We ran DFT-r2SCAN on Mg5Ag intermetallic (space group R32) and found that its bulk resistivity × MFP, c direction is 13.16 10⁻¹⁶ Ω m².
When Li3Nb3FeOs2Sn3 (space group Imm2) is calculated with DFT-HSE06, the formation enthalpy is -0.26 eV per atom.
When Be4SeS3 (space group I4mm) is calculated with DFT-r2SCAN, the electron effective mass m* is 0.53 mₑ.
When Ti6In2N (titanium indium nitride) (space group Fm-3m) is calculated with rev-vdW-DF2, the density of states within about 0.2 eV of the Fermi energy is 1.476 states/eV per atom.
We ran PET-OMat-S (machine-learned potential) on CsNaMg2Sb2 (cesium sodium magnesium antimonide) (space group P4mm) and found that its formation enthalpy is -0.53 eV per atom.
When BeMgZn2S4 (beryllium magnesium zinc sulfide) (space group P-42m) is calculated with PET-OMat-S+D3(BJ) (machine-learned potential), the S-wave velocity of the polycrystalline material is 3.185 km s⁻¹ and the Debye temperature (elastic) is 400.3 K.
We ran DFT-HSE06 on Ca4PBiBr2 (space group P2/m) and found that its mean Br–neighbor distance (6 nearest neighbors) is 3.294 Å.
We ran r2SCAN+D3(BJ)-ATM on NaGeCl3 (space group R3c) and found that its calculated direct gap E_g,dir is 3.977 eV.
We ran DFT-r2SCAN on Cs2Bi2O5 (space group P1) (-2.25% uniaxial strain along [100]) and found that its orientationally averaged refractive index in the long-wavelength limit is 1.901.
When HfSnPtSe6 (space group R3) is calculated with HSE06+D3(BJ), the frequency of the lowest Γ-point optical mode (negative values denote imaginary frequencies) is 23.14 cm-1.
When matlockite-type BaFI is calculated with DFT (LDA), the cell volume per atom is 26.7 Å^3/atom. As measured, BaFI (P4/nmm) has a volume of 28.74 Å³/atom (diffraction).
We ran PET-OMat-S+D3(BJ) (machine-learned potential) on SbNTe (space group P21/c) (remark: doubtful: it relaxed to a cell whose proportions differ from the given one's by over 8%; without LO-TO splitting) and found that its highest phonon wavenumber at q = 0 (without LO–TO splitting) is 2394 cm-1.
When MgNbGa2 intermetallic (space group P4/mmm) (lattice fixed to that of MgZrGa2) is calculated with PET-OMAD-S (machine-learned potential), the frequency of the lowest Γ-point optical mode (negative values denote imaginary frequencies) is 127.4 cm-1.
When K2CdSnS4 (potassium cadmium tin sulfide) (space group I-42m) (at 3 gigapascals) is calculated with DFT-r2SCAN, the lattice constant a is 7.523 Å, the c-axis lattice parameter is 6.634 Å, the crystallographic density D_x is 3.870 g/cm^3, the average distance from each atom to its closest neighbor is 2.619 Å, the min. Sn–1NN distance is 2.406 Å and the longest Sn–X distance (X = first-shell neighbor) is 2.406 Å. Experiment gives K2CdSnS4 (monoclinic) at ambient pressure a density of 3.209 g/cm³ (X-ray density).
When Pb2Sn2SeSTe2 (space group Pm) is calculated with DFT-r2SCAN, the cell volume per atom is 30.6 Å^3/atom.
When RbAgS (rubidium silver sulfide) (space group P63/mmc) is calculated with PBEsol+D3(BJ), the calculated direct gap E_g,dir is 0.621 eV.
We ran r2SCAN+SOC on CsK2Cu3As2 (cesium potassium copper arsenide) (space group R-3m) and found that its cell volume per atom is 26.0 Å^3/atom.
When Ga4TeSeS2 (space group R3m) is calculated with PET-MAD-S 1.6+D3(BJ) (machine-learned potential), the cell volume per atom is 24.2 Å^3/atom.
When Mg2Zn2S3Te (space group P3m1) (at 2 gigapascals) is calculated with r2SCAN0, the cell volume per atom is 22.6 Å^3/atom.
We ran DFT-PBEsol on Cd4HgSeTe4 (space group I-4m2) and found that its formation enthalpy is -0.36 eV per atom.
We ran DFT-HSE06 on BaPdInAl2 intermetallic (space group I4mm) and found that its calculated bandgap energy is 0.00 eV.
We ran SevenNet-l3i5 (machine-learned potential) on WV2 intermetallic (space group Fd-3m) and found that its speed of sound (longitudinal, polycrystalline) is 4.782 km s⁻¹, its S-wave velocity of the polycrystalline material is 1.589 km s⁻¹ and its Debye temperature (elastic) is 221.6 K.
When La3Y3Zn3Mg2Al (space group Imm2) is calculated with MACE-MPA-0 (machine-learned potential), the frequency of the lowest Γ-point optical mode (negative values denote imaginary frequencies) is 44.04 cm-1.
We ran N12 on niobium(II) oxide (NbO) (space group Pm-3m) (uniaxial strain ∥ [111]: -0.5%) (remark: without LO-TO splitting) and found that its highest phonon wavenumber at q = 0 (without LO–TO splitting) is 554 cm-1.
When MgY2Al7 intermetallic (space group P-4m2) is calculated with WC (remark: doubtful: it includes the strain energy of another functional's geometry), the formation enthalpy is -0.24 eV per atom.
We ran MS-PBEl on silver indium ditelluride (AgInTe2) (space group I-42d) and found that its cell volume per atom is 34.0 Å^3/atom. Experiment gives it a volume of 33.02 Å³/atom (diffraction).
When Ag2CdSnSe4 (silver cadmium tin selenide) (space group Pm) is calculated with DFT (LDA), the formation enthalpy is -0.21 eV per atom. In the lab, Ag2CdSnSe4 (orthorhombic, Cmc21) shows a formation enthalpy of -300.8 kJ/mol, or -0.3897 eV/atom (298 K, EMF).
When ScCu2GaO4 (space group P-3m1) (+1.5% biaxial strain in the (0001) plane) is calculated with DFT-PBEsol, the frequency of the lowest Γ-point optical mode (negative values denote imaginary frequencies) is 46.69 cm-1, the mean κ_lat (T = 300 K) is 12.40 W/m·K, the basal-plane (⊥ c) lattice thermal conductivity at T = 300 K is 9.938 W/m·K, the c-axis phonon thermal conductivity κ_ph at T = 300 K is 17.34 W/m·K and the orientation-averaged phonon thermal conductivity at 300 K for isotopically pure material is 12.57 W/m·K.
When MgZrAuAg intermetallic (space group F-43m) is calculated with EAM (force field), the speed of sound (longitudinal, polycrystalline) is 4.126 km s⁻¹, the S-wave velocity of the polycrystalline material is 1.735 km s⁻¹ and the Debye temperature (elastic) is 217.1 K.
When WGa2 intermetallic (space group Cmcm) is calculated with DFT-r2SCAN, the density of states within about 0.2 eV of the Fermi energy is 0.236 states/eV per atom.
When Cd2AsI (space group I-42d) is calculated with HISS, the calculated direct gap E_g,dir is 1.834 eV, the G_VRH is 11.49 GPa, the polycrystalline Young's modulus (Hill) is 30.89 GPa, the C11 is 40.39 GPa, the C12 is 27.57 GPa and the C13 is 28.31 GPa.
We ran r2SCAN+D3(BJ) on CdHg3O4 (space group Pm) (+2% biaxial strain in the (010) plane) (remark: doubtful) and found that its average distance from each atom to its closest neighbor is 2.061 Å, its min. O–1NN distance is 2.026 Å and its longest O–X distance (X = first-shell neighbor) is 2.158 Å.